Simulation summary

When YOF (space group P-43m) is calculated with r²SCAN, the mean atomic volume is 13 Å3/atom. In experiments on YOF (R-3m), the volume is 13.10 Å³/atom (diffraction).
We ran r2SCAN+rVV10 on rhombohedral Zn2InNbO6 (space group #146) and found that its mean atomic volume is 11 Å3/atom.
When tetragonal CeCo2Ge2 (space group #139) (no spin) is calculated with r²SCAN, the mean atomic volume is 16 Å3/atom.
When monoclinic LaAl4C3N (space group #8) is calculated with r²SCAN, the mean atomic volume is 12 Å3/atom.
When hexagonal Ni4SiP (space group #174) is calculated with r²SCAN, the mean atomic volume is 11 Å3/atom.
When α-ThCl4 is calculated with r²SCAN, the mean atomic volume is 27 Å3/atom. Experimentally, ThCl4 (I41/amd) has a volume of 26.98 Å³/atom (diffraction).
When trigonal Ti3In2N2 (space group #164) is calculated with r²SCAN, the mean atomic volume is 14 Å3/atom.
When orthorhombic BaRh (space group #62) is calculated with r²SCAN, the mean atomic volume is 30 Å3/atom.
When hexagonal AcAlSi (space group #187) is calculated with r²SCAN, the mean atomic volume is 25 Å3/atom.
When tetragonal SmNi2Sb2 (space group #129) is calculated with r²SCAN, the mean atomic volume is 19 Å3/atom.
When InTe (space group Fm-3m) is calculated with PBE, the mean atomic volume is 31 Å3/atom. In the lab, it shows a volume of 29.22 Å³/atom (diffraction).
When rhombohedral CuCrS2 (space group #160) is calculated with r²SCAN, the mean atomic volume is 16 Å3/atom. In the lab, it shows a volume of 16.35 Å³/atom (diffraction).
When trigonal NaSi2H (space group #156) is calculated with r²SCAN, the mean atomic volume is 17 Å3/atom.
When tetragonal PaZrSb (space group #139) is calculated with r2SCAN+rVV10, the mean atomic volume is 25 Å3/atom.
We ran PBE on KCu2Se2 (space group I4/mmm) (no spin) and found that its mean atomic volume is 22 Å3/atom. In experiments on KCu2Se2 (Fmmm), the volume is 21.91 Å³/atom (diffraction).
We ran r2SCAN+rVV10 on orthorhombic SrCoN (space group #63) and found that its mean atomic volume is 18 Å3/atom.
When orthorhombic K2Cu9S7 (space group #44) is calculated with r²SCAN, the mean atomic volume is 17 Å3/atom.
We ran r²SCAN on orthorhombic YRuIn (space group #62) and found that its mean atomic volume is 21 Å3/atom.
We ran PBEsol on cubic Co2TaSn (space group #225) and found that its mean atomic volume is 14 Å3/atom.
When tetragonal Rb2Li3InS4 (space group #93) is calculated with PBEsol, the mean atomic volume is 23 Å3/atom.
When Hf2N2Po (space group Immm) is calculated with r2SCAN+rVV10, the mean atomic volume is 20 Å3/atom.
We ran r²SCAN on orthorhombic TlVO3 (space group #57) and found that its mean atomic volume is 17 Å3/atom.
When tetragonal SrSm2S2F4 (space group #139) is calculated with r²SCAN, the mean atomic volume is 17 Å3/atom.
We ran r²SCAN on monoclinic CaHfSiO5 (space group #15) and found that its mean atomic volume is 13 Å3/atom.
We ran r2SCAN+rVV10 on tetragonal TlAgI2 (space group #140) and found that its mean atomic volume is 33 Å3/atom. In experiments on it, the volume is 33.30 Å³/atom (diffraction).
We ran r²SCAN on ScTiN2 (space group I41/amd) and found that its mean atomic volume is 10 Å3/atom.
We ran r2SCAN+rVV10 on orthorhombic Cs2SeS (space group #44) and found that its mean atomic volume is 44 Å3/atom.
When trigonal Pt2Ag4Au3 (space group #164) is calculated with r2SCAN+rVV10, the mean atomic volume is 16 Å3/atom.
We ran r²SCAN on trigonal In2Ti4N3 (space group #164) and found that its mean atomic volume is 13 Å3/atom.
When B1 NaH is calculated with r²SCAN, the mean atomic volume is 14 Å3/atom. Experimentally, NaH (Fm-3m) has a volume of 14.53 Å³/atom (diffraction).
We ran HSE06 on tetragonal NaLa16Cu15O16S16 (space group #121) and found that its mean atomic volume is 17 Å3/atom.
When Hg4In3Ga5S16 (space group I-4) is calculated with r²SCAN, the mean atomic volume is 24 Å3/atom.